PdPtTe3 in R-3m by r²SCAN => V/N 25 Å³/atom
Fe2O(PO4) in Pnma by r²SCAN+U => V/N 11 Å³/atom [lab value: Fe2O(PO4) (I41/amd): volume = 11.08 Å³/atom (293 K, diffraction)]
Cs2U3O14Te2 in P-1 by r²SCAN => V/N 20 Å³/atom [lab value: volume = 19.02 Å³/atom (diffraction)]
Rh5B2 in C2/c by r²SCAN => V/N 12 Å³/atom
PdIrCa2P2 in Pmc21 by r²SCAN => V/N 20 Å³/atom
Y2TiO5 in Pnma by r²SCAN => V/N 11 Å³/atom
SnPr3N in Pm-3m by r²SCAN+rVV10 => V/N 26 Å³/atom
Ni2HfSi2 in I4/mmm by r²SCAN => V/N 13 Å³/atom
Ir3Fe13 in Pm-3m by r²SCAN => V/N 12 Å³/atom
Ti8Si in I4/mmm by r²SCAN => V/N 16 Å³/atom
VZnBiO5 in P21/c by r²SCAN => V/N 14 Å³/atom
GaCd2AgTe4 in I-42m by HSE06+D3 => V/N 31 Å³/atom
Ca7SiN6 in Pbcn by r²SCAN => V/N 15 Å³/atom
ordered Mg0.8Zn0.2Te in R3m by r²SCAN+rVV10 => V/N 32 Å³/atom
CdBeGe2P4 in I-4 by r²SCAN => V/N 20 Å³/atom
L12 PbPt3 by r²SCAN => V/N 17 Å³/atom [lab value: volume = 16.71 Å³/atom (diffraction)]
HgMgSi2As4 in I-4 by r²SCAN => V/N 24 Å³/atom
HfScSb in P4/nmm by r²SCAN+rVV10 => V/N 23 Å³/atom
Nb8In in I4/mmm by r²SCAN => V/N 18 Å³/atom
Ga2Mg in P6/mmm by r²SCAN => V/N 18 Å³/atom [lab value: Ga2Mg (P63/mmc): volume = 19.01 Å³/atom (diffraction)]
Ba3TaP3O in Pnma by r²SCAN+rVV10 => V/N 30 Å³/atom
Sr3Ge4O12 in Im-3m by r²SCAN => V/N 11 Å³/atom
PdSm4O7 in P-1 by r²SCAN => V/N 14 Å³/atom
MnZnF6 in R-3 by r²SCAN => V/N 12 Å³/atom